Computed values

| Formula | Symmetry | Case | Method | Remark | Result | measured |
|---|---|---|---|---|---|---|
| Mg2CdTe3 | Cmc21 | - | WC | - | formation energy -0.66 eV per atom | - |
| Ag3PtCu2Al2 | Fmmm | - | r2SCAN+SOC | - | electronic density of states near the Fermi level (within about 0.4 eV) 0.314 states/eV per atom | - |
| kesterite CZTSe | - | - | DFT-r2SCAN | without LO-TO splitting | top zone-centre optical mode 225 cm-1 | highest zone-centre phonon 236 cm⁻¹ (powder, Raman) |
| BaZrV2O8 | P-3m1 | - | r2SCAN+rVV10 | - | electron effective mass m* 1.12 m0 | - |
| Ti2HfRh3 | P4/mmm | in the Ti2NbRh3 lattice | HSEsol | - | calculated band gap 0.00 eV | - |
| VW3 | Fm-3m | - | r2SCAN+D3(BJ) | - | formation energy -0.09 eV per atom | - |
| Be2Si2P3Sb | C2 | - | DFT-PBEsol | - | bulk modulus B 87 GPa | - |
| CdCo3O4 | R3m | - | DFT-r2SCAN | not the ground state | volumetric mass density 5.762 g/cm³; mean nearest-neighbour distance 1.977 Å; cell length a 3.281 Å; c-axis length 32.75 Å; avg. NN distance at the Co site (4 neighbors) 1.981 Å | - |
| Lu4PAsBiSb | P2/m | - | DFT-HSE06 | - | electronic density of states near the Fermi level (within about 0.2 eV) 0.096 states/eV per atom; G_VRH 50.28 GPa; Hill-averaged Young's modulus 123.0 GPa; VRH Poisson's ratio 0.223; polycrystalline longitudinal sound velocity 3.898 km s⁻¹; transverse elastic wave velocity in the polycrystal 2.328 km s⁻¹ | - |
| Ba2LaRuO6 | R-3 | +1% uniaxial strain along [0001] | mBJ | not the ground state | total magnetic moment per atom 0.30 Bohr magnetons per atom | - |
| SiGe | R-3m | +3% biaxial strain in the (11-20) plane | Tersoff (force field) | without LO-TO splitting | top zone-centre optical mode 490 cm-1 | Si0.5Ge0.5 (diamond-type random alloy, Fd-3m): highest zone-centre phonon 490 cm⁻¹ (film, 300 K, Raman scattering) |
| Eu2CuZn | R3m | - | rVV10 | without LO-TO splitting | top zone-centre optical mode 190 cm-1 | - |
| AgSn4 | Ccce | - | SevenNet-0 (machine-learned potential) | - | volume per atom 26.9 Å^3/atom | - |
| RhCo7 | Fm-3m | - | DFT-r2SCAN | - | total magnetic moment per atom 1.78 Bohr magnetons per atom | - |
| AgGa2Ge | P4/mmm | in the MgGa2Ge lattice | WC | - | electronic density of states near the Fermi level (within about 0.2 eV) 0.337 states/eV per atom | - |
| Ga6N2P3As | P3m1 | - | DFT-HSE06 | - | formation energy -0.24 eV per atom | - |